First-principles data

NaSbO₃ (sodium antimonate) (Im3̄) by r2SCAN => atomic volume 11 Å^3/atom; vs experiment: NaSbO3 (R-3): volume = 12.92 Å³/atom (diffraction)
ordered Na₀.₂Li₀.₈F (I4/m) by r2SCAN => atomic volume 9 Å^3/atom
BiCdAu₂ (P6̄m2) by r2SCAN => atomic volume 24 Å^3/atom
FeSr₂O₃ (Immm) by r²SCAN+U => atomic volume 15 Å^3/atom
ordered Na₀.₅Li₀.₅BeF₃ (C2/c) by r²SCAN+rVV10 => atomic volume 10 Å^3/atom
OsTiP (P4/nmm) by r²SCAN+rVV10 => atomic volume 14 Å^3/atom
Na3CrP2 (Ibam) by r²SCAN+rVV10 => atomic volume 22 Å^3/atom
OsLuGe (P6̄2m) by r2SCAN => atomic volume 17 Å^3/atom
Mn₄BaSiP₂ (P4/mmm) by r2SCAN => atomic volume 20 Å^3/atom
Pt₂Fe₃Y (P6/mmm) by PBE => atomic volume 16 Å^3/atom
Cu₄La₂Ba₃O₁₀ (I4mm) by PBEsol => atomic volume 15 Å^3/atom
TaCaN₂ (P6₃/mmc) by r2SCAN => atomic volume 12 Å^3/atom
MoCrLiF₆ (C2/c) by PBE => atomic volume 12 Å^3/atom
CoMnSmSiC (Cmc2₁) by r2SCAN => atomic volume 14 Å^3/atom
AlRhS3 (R3c) by r2SCAN => atomic volume 17 Å^3/atom
Al₂SiO₅ (P2₁) by r²SCAN0 => atomic volume 9 Å^3/atom; vs experiment: Al2SiO5 (P-1): volume = 9.17 Å³/atom (298 K, diffraction)